DFT results

- Ag2Ga in P-62m: GGA-PBE average volume per atom 17.3 Å³ per atom
- Co6 Ta1 Ti1 in P4/mmm: RPBE average volume per atom 12.0 Å³ per atom
- Ta4Nb2CN2 in P1: r²SCAN average volume per atom 13.5 Å³ per atom
- Ga1 In2 N3 in Cmc21: GGA-PBE average volume per atom 14.5 Å³ per atom
- ordered Sn1.5Si0.5GeN4 in Pm: MACE-MPA-0+D3(BJ) (machine-learned potential) average volume per atom 14.2 Å³ per atom
- ordered Ga0.2Al0.8P0.6Sb0.4 in R3m: SevenNet-0+D3(BJ) (machine-learned potential) average volume per atom 23.2 Å³ per atom
- Al1 Ga1 Hg1 Te4 in C2: SevenNet-0 (machine-learned potential) average volume per atom 33.6 Å³ per atom
- ordered ZnTe0.5Se0.5 in Pmc21: PW91 average volume per atom 26.9 Å³ per atom
- As1 Mg3 P1 in Pmm2: GGA-PBEsol average volume per atom 22.7 Å³ per atom
- GaAlP2 in Pmn21: MACE-MPA-0+D3(BJ) (machine-learned potential) average volume per atom 20.2 Å³ per atom
- cubic perovskite SrNbO3: r²SCAN average volume per atom 13.2 Å³ per atom [experiment: SrNbO3 (Pnma): volume 13.07 Å³/atom (diffraction)]
- Ge1 Hf1 O8 Sn2 in Immm: r²SCAN average volume per atom 11.5 Å³ per atom
- ordered In0.5Ga0.5Sb in P3m1: SevenNet-l3i5 (machine-learned potential) average volume per atom 33.2 Å³ per atom
- Ru in Fm-3m: GGA-PBE average volume per atom 13.9 Å³ per atom [experiment: Ru (P63/mmc): volume 13.57 Å³/atom (diffraction)]
- BaSr2Zr3O9 in P-3m1: MACE-MPA-0 (machine-learned potential) average volume per atom 15.0 Å³ per atom
- LaCo2Ge2 in I4/mmm: GGA-PBE average volume per atom 17.3 Å³ per atom